Computed values

When Pb2TiRuO6 [Pmm2] (+1.6% biaxial strain in the (001) plane) is calculated with vdW-DF-cx (remark: doubtful: the k-mesh, or the interpolation on it, may be too coarse), the density of states N(E) averaged over approximately EF ± 0.2 eV is 0.389 states/eV per atom and the spin polarization near the Fermi level is 9.59 %.
When InB3N4 [R3m] (at 3 GPa) is calculated with PET-OMat-S (machine-learned potential), the volume is 7.9 Å3/atom.
When AlGa₄As₄Sb [Imm2] (uniaxial strain ∥ [001]: -3.6%) is calculated with PBE+D4, the strain energy is 6.408 meV atom⁻¹ and the σ (uniaxial, tension positive) is -2.283 GPa.
We ran PBE+D3(BJ) on tetradymite-type Sb2SeTe2 [R-3m] (+2.4% uniaxial strain along [0001]) and found that its wavenumber of the lowest-lying optical phonon at the Brillouin zone centre (negative if imaginary) is 47.41 cm^-1.
We ran DFT (PBE) on MoW₂Zr [P2/m] and found that its cell parameter a is 2.841 Å, its lattice constant b is 4.589 Å, its unit-cell parameter c is 5.341 Å, its crystal density is 13.47 g cm⁻³, its average distance from each atom to its closest neighbor is 2.763 Å and its β (conventional cell) is 100.8 deg.
When Ru₃Cr₃P₂ [Pm] (under biaxial strain of +1% in the (010) plane) is calculated with DFT (PBEsol), the density of states N(E) averaged over approximately EF ± 0.2 eV is 0.891 states/eV per atom, the strain energy is 3.450 meV atom⁻¹ and the mean in-plane stress (negative in compression) is 4.248 GPa.
We ran DFT (PBEsol) on ScB2AlN4 [P-42m] and found that its bulk modulus B is 236 GPa.
We ran DFT (PBEsol) on TlInNP [R3m] (at 3 GPa) and found that its relative change in volume ΔV/V0 is -3.427 %.
When V₂O₅ [Pmmn] is calculated with DFT-LDA, the cell parameter a is 3.526 Å, the lattice constant b is 11.63 Å, the unit-cell parameter c is 3.964 Å, the crystal density is 3.717 g cm⁻³, the average distance from each atom to its closest neighbor is 1.689 Å and the shortest O nearest-neighbour distance is 1.592 Å. When V2O5 (Pmmn) is measured, a = 3.564, b = 11.512, c = 4.368 Å (292 K, diffraction, on the paper's own axes) and the density is 3.371 g/cm³ (orthorhombic, 293 K, calculated from X-ray cell).
When cubic GaN is calculated with r2SCAN meta-GGA, the calculated lowest direct bandgap is 2.127 eV. In the lab, GaN (F-43m) shows a band gap of 3.3 eV (zincblende, 0 K).
We ran DFT (PBEsol) on SiWO₅ [Pm] and found that its volume is 13.5 Å3/atom.
We ran DFT (PBEsol) on Ba₃SeTe₂ [P-6m2] (P-6m2 ordering, 38% unlike pairs) and found that its cell parameter a is 4.719 Å, its unit-cell parameter c is 12.33 Å, its crystal density is 5.212 g cm⁻³ and its average distance from each atom to its closest neighbor is 3.395 Å.
We ran DFT (PBE) on Al₃ScN₄ [Pm-3m] (uniaxial strain ∥ [110]: +2%) and found that its strain energy is 5.063 meV atom⁻¹ and its σ (uniaxial, tension positive) is 8.494 GPa.
We ran GW (G₀W₀@PBE) on wurtzite AlSb and found that its calculated lowest direct bandgap is 1.601 eV. In the lab, AlSb (zincblende, F-43m) shows a smallest direct gap of 2.3 eV (0 K, at zone centre).
When SnSi₆C₇ [R3m] (under biaxial strain of +2% in the (0001) plane) is calculated with PET-OMat-S (machine-learned potential), the volume is 11.7 Å3/atom.
We ran DFT (PBEsol) on TiMg₄N₄ [P-43m] and found that its volume is 12.3 Å3/atom.
When MoTiS₃Se [P3m1] is calculated with GFN1-xTB (tight binding) (remark: doubtful: it relaxed to a cell whose proportions differ from the given one's by over 8%), the volume is 18.1 Å3/atom.
We ran WC on W₂TaZrSi₈ [C222] (uniaxial strain ∥ [100]: -3%) (remark: doubtful: it includes the strain energy of another functional's geometry) and found that its strain energy is 9.348 meV atom⁻¹.
We ran PET-OMAD-S+D3(BJ) (machine-learned potential) on a sheet of LiBiCl4 (+1.5% biaxial strain in its plane) and found that its strain energy is 1.526 meV atom⁻¹ and its mean in-plane 2D stress (positive = tensile) is 0.374 N/m.
We ran HSE06 hybrid DFT on Mn₂SSe [P-6m2] (under 4 GPa pressure) and found that its net magnetization is 2.08 μ_B/atom.
When AlRuLa₂O₆ [Fm-3m] is calculated with MACE-MPA-0 (machine-learned potential), the longitudinal sound speed in the polycrystalline material is 6.229 km/s, the transverse elastic wave velocity in the polycrystal is 2.933 km/s and the elastic Debye temperature θD is 430.8 K.
When AlGa₂InSb₄ [R3m] (under biaxial strain of +1.5% in the (0001) plane) is calculated with r2SCAN meta-GGA, the strain along the (0001) plane normal is -0.718 %.
We ran DFT (PBEsol) on Al₂O₃ [R-3] and found that its elastic stiffness c33 is 338.6 GPa, its elastic stiffness c44 is 94.99 GPa, its ν (Hill average) is 0.228, its longitudinal sound speed in the polycrystalline material is 9.941 km/s, its transverse elastic wave velocity in the polycrystal is 5.898 km/s and its elastic Debye temperature θD is 935.0 K. In experiments on Al2O3 (R-3c), the transverse speed of sound is 6.4 km/s (ceramic, 298 K, density 3.90 g/cm3). In experiments on Al2O3 (corundum, R-3c), the Debye temperature is 1040 K (approximate value). In experiments on Al2O3 (sapphire, R-3c), the longitudinal speed of sound is 11000 m/s (single crystal). In experiments on Al2O3 (α, R-3c), the Poisson's ratio is 0.23.
When Al₃ScO₆ [R3] (under biaxial strain of -1.5% in the (0001) plane) is calculated with DFT-LDA, the average electron effective mass is 2.41 m₀.